[SevenNet-l3i5 (machine-learned potential)] SiNiGe (space group P63/mmc): energy of formation = 0.20 eV per atom
[revTPSS] Pb4SnSeTe4 (space group R3m): energy of formation = -0.41 eV per atom
[PBE0] Tl4Ga4S3Se5 (space group P3m1), biaxially strained by -1% in the (0001) plane: theoretical smallest direct gap = 1.485 eV
[DFT (PBEsol)] MnFeCoNi (space group P4mm): density = 9.165 g/cm³, mean distance to the nearest neighbour = 2.405 Å, lattice constant a = 2.432 Å, mean distance from the Co site to its 12 nearest neighbours = 2.428 Å
[HSE06@PBE] Ga2Se3 (space group Cc), on the lattice of Ga2S3: theoretical smallest direct gap = 1.913 eV [measured: unstrained Ga2Se3 (α, sphalerite, F-43m): smallest direct gap = 2.1 eV]
[HSE06+D3(BJ)] Cd5S3SeTe (space group Imm2), 8 GPa: theoretical smallest direct gap = 1.672 eV
[HSE06@PBE] GaTe, 2D sheet: theoretical smallest direct gap = 2.081 eV
[PET-OMAD-S (machine-learned potential)] TiTaSi4 (space group P21/m), biaxially strained by -1% in the (001) plane: volume = 14.1 Å³ per atom
[DFT (PBEsol)] TiS (space group P63/mmc), +3% uniaxial strain along [11-20], other dimensions held: density of states within about 0.2 eV of the Fermi level = 0.582 states/eV per atom, energy relative to the unstrained cell = 7.216 meV/atom, uniaxial stress, positive in tension = 6.208 GPa
[SevenNet-0 (machine-learned potential)] NaH6SeO6F (space group R3): energy of formation = -1.13 eV per atom
[DFT (PBE)] ZnSiN2 (space group R3m), biaxially strained by +1.5% in the (0001) plane: lowest optical phonon at the zone centre (negative if imaginary) = 167.7 cm⁻¹
[PET-OMat-S (machine-learned potential)] B2 CdLa: bulk modulus = 42 GPa
[DFT (PBE)] Y2ScInN4 (space group R3m): hole mass (harmonic mean over directions) = 0.431 m_e
[DFT-LDA] TiWO5 (space group Amm2), under uniaxial strain of +1.6% in the [010] direction: volume = 12.8 Å³ per atom
[GLLB-SC] HgNI (space group P21/c), 4 GPa: hole mass (harmonic mean over directions) = 0.392 m_e
[DFT (PBE)] 19H-SiC, biaxially strained by +2.4% in the (0001) plane: lattice constant a = 3.169 Å, lattice constant c = 47.89 Å, density = 3.038 g/cm³, mean distance to the nearest neighbour = 1.905 Å, shortest distance from Si to its first shell of neighbours = 1.902 Å, longest distance from Si to its first shell of neighbours = 1.932 Å [measured: unstrained SiC (α, 19-layer, P3m1): a = 3.073, c = 47.75 Å; unstrained SiC (α, P63mc): density = 3.2 g/cm³ (ceramic, sintered)]
[DFT (PBE)] Sr2ZrHfS6 (space group P-3m1): energy of formation = -1.68 eV per atom
[PBE+D3] Cs2SnBrI5 (space group I4mm), biaxially strained by +2.4% in the (001) plane: energy relative to the unstrained cell = 2.690 meV/atom, mean in-plane stress, positive in tension = 0.368 GPa
[PET-OMat-S (machine-learned potential)] Pb2TiNbO6 (space group P4/mmm): lowest optical phonon at the zone centre (negative if imaginary) = -46.60 cm⁻¹
[DFT (PBE)] Ba2MgB6O12 (space group R-3), 1.5 GPa: lattice constant a = 7.115 Å, lattice constant c = 16.80 Å, density = 3.760 g/cm³, mean distance to the nearest neighbour = 1.527 Å, shortest distance from O to its first shell of neighbours = 1.328 Å, longest distance from O to its first shell of neighbours = 1.417 Å [measured: Ba2MgB6O12 (R-3) at ambient pressure: a = 7.094, c = 16.721 Å (single crystal, single-crystal X-ray diffraction)]
[DFT (PBE)] Hg2BiCl (space group R3m): energy of formation = -0.14 eV per atom
[mBJ] MgNiO2 (space group P3m1): net moment = 0.50 μB per atom
[MACE-MPA-0 (machine-learned potential)] InTiO3 (space group Pm-3m): volume = 12.2 Å³ per atom
[MACE-MPA-0 (machine-learned potential)] LaScO3 (space group P3m1): volume = 14.3 Å³ per atom [measured: LaScO3 (Pnma): volume = 13.31 Å³/atom (diffraction)]